Calculated properties

HSE12s gives CN3Ta2V2 (Pmm2, No. 25) a computed band gap of 0.0 eV.
GW (G₀W₀@r2SCAN) predicts that Cd2SeTe (P3m1, No. 156) has a computed band gap of 1.1 eV.
hybrid DFT (HSE06) predicts that BePbS4Zn2 (P3m1, No. 156) has a volume of 21 Å³/atom.
DFT (PBEsol) predicts that Al3CuNi2 (Cmmm, No. 65) has an energy of formation of -0.5 eV/atom.
hybrid DFT (HSE06) gives Sr2Au3Ge (R-3m) (+1.5% biaxial strain in the (0001) plane) a density of states within about 0.2 eV of the Fermi level of 0.403 states/eV per atom and a mean in-plane stress, positive in tension of 1.380 GPa.
LAK predicts that Al2Pd (P-62m, No. 189) has a volume of 15 Å³/atom.
PET-OMat-S (machine-learned potential) predicts that AlCuNi (Cmcm, No. 63) has a volume of 12 Å³/atom.
MACE-MPA-0 (machine-learned potential) gives InNiSb (F-43m, No. 216) an energy of formation of -0.2 eV/atom.
DFT (PBEsol) predicts that AgAl8CuW2 (P312, No. 149) has a bulk modulus of 129 GPa.
hybrid DFT (HSE06) gives AlF4In (C2/c, No. 15) (remark: doubtful; without LO-TO splitting) a top optical phonon of 634 cm-1.
HISS predicts that AlB2 (P6/mmm, No. 191) has a volume of 8 Å³/atom.
DSH predicts that GeO (P213) has a computed smallest direct gap of 3.815 eV.
hybrid DFT (HSE06) predicts that GaInN2 (R3m, No. 160) has a computed band gap of 1.3 eV. Experiment gives In0.5Ga0.5N (alloy, wurtzite, P63mc) a band gap of 1.75 eV (film, 295 K, optical absorption).
r2SCAN+SOC predicts that LiK2Rb2F5 (C2/m) has an energy of formation of -2.8 eV/atom.
DFT (r2SCAN) gives H4LiNa3Se4 (P1, No. 1) a static permittivity of 5.
DFT (PBEsol) gives AgCu3Ru2 (Amm2, No. 38) a lowest optical phonon at the zone centre (negative if imaginary) of 63.98 cm⁻¹.